Calculated properties

LDA run on Hg3GeSe4 (C2, #5) finished: hole conductivity effective mass (directional harmonic mean) = 0.690 m0
PBEsol+U run on Ta3VO10 (P1, #1) (remark: doubtful: it includes the strain energy of another functional's geometry) finished: ΔE_mix vs. C2/c Ta2O5 and C2/c V2O5 = 17.71 meV per atom
PET-OMat-S (machine-learned potential) run on ScPtCu (I4mm) finished: B0 = 120 GPa
HSE06 run on CaMg3Au4 (P4/mmm, #123) finished: mean atomic volume = 19 Å³ per atom
HSE06 run on In2GaAs2Bi (Cm, #8) (remark: doubtful: it includes the strain energy of another functional's geometry) finished: ΔHf = -0.2 eV atom⁻¹
PBEsol run on ordered W0.75Mo0.25C (P-6m2, #187) finished: B0 = 400 GPa
rSCAN run on ordered InP0.5Sb0.5 (Cm, #8) (remark: doubtful: it includes the strain energy of another functional's geometry) finished: ΔHf = -0.3 eV atom⁻¹
r²SCAN run on Al3AsSb2 (Imm2, #44), under 4.5 GPa finished: mean atomic volume = 25 Å³ per atom
PBEsol run on Ni2Ga2Sn (P-3m1, #164) finished: ΔHf = -0.3 eV atom⁻¹
PBEsol run on Sc2GeSe (R-3m, #166), constrained to the Sc2GeS lattice finished: intrinsic resistivity at 300 K = 21 uOhm cm
DD-r2SCANH+SOC run on Fr2KSbH2F4 (I4/mmm, #139) finished: calculated E_gap = 4.0 eV
r²SCAN run on B3 aluminum arsenide, under biaxial strain of +0.75% in the (110) plane finished: mean atomic volume = 23 Å³ per atom [observed: unstrained AlAs (F-43m): volume = 22.67 Å³/atom (diffraction)]
PBEsol run on MoPt2S6 (C2/m) finished: magnetic moment = 0.2 μB per atom
r²SCAN run on Hf2TiSe3Te3 (P3m1, #156), under 1 GPa finished: D(E) averaged from about 0.2 eV below to about 0.2 eV above EF = 0.226 states/eV per atom
r²SCAN run on SnWO5 (Amm2, #38) (remark: doubtful: the gap is so narrow that the bands may be inverted) finished: hole conductivity effective mass (directional harmonic mean) = 2.270 m0
HSE06 run on Cd2Al (Cmmm, #65) finished: mean atomic volume = 21 Å³ per atom
HSE06 run on Ge3Si6C (Cm, #8), +3% [001] uniaxial strain finished: calculated direct band gap = 0.976 eV, strain energy = 10.79 meV per atom, stress along the uniaxial loading direction (positive for tension) = 6.101 GPa
r²SCAN run on WRu5 (P-62m, #189) (remark: without LO-TO splitting) finished: ω_max(Γ) = 241 cm^-1
HSE06 run on ScRuGa (Imma) (remark: doubtful: it includes the strain energy of another functional's geometry) finished: ΔHf = -0.7 eV atom⁻¹
GFN1-xTB (tight binding) run on ordered Sn0.125Ge0.75Si0.125 (I-4, #82), under biaxial strain of +1% in the (001) plane finished: softest optical mode frequency at q = 0 (negative if unstable) = 58.45 cm^-1
r²SCAN run on Cu2CdPbS2Se2 (C2) finished: D_calc = 5.860 g/cm³, ⟨dNN⟩ = 2.397 Å, a-axis lattice constant = 12.76 Å, unit cell dimension b = 5.760 Å, unit-cell parameter c = 5.779 Å, β (conventional cell) = 116.8 deg
PBEsol run on LiAuMoO4 (I-4, #82) (remark: doubtful: two programs disagree under PBEsol) finished: hole conductivity effective mass (directional harmonic mean) = 8.724 m0
PBEsol run on MgHgCdS3 (Imm2, #44) finished: electron band mass = 0.13 m0
rev-vdW-DF2 run on LuSbSe (I4/mmm, #139) finished: mean atomic volume = 25 Å³ per atom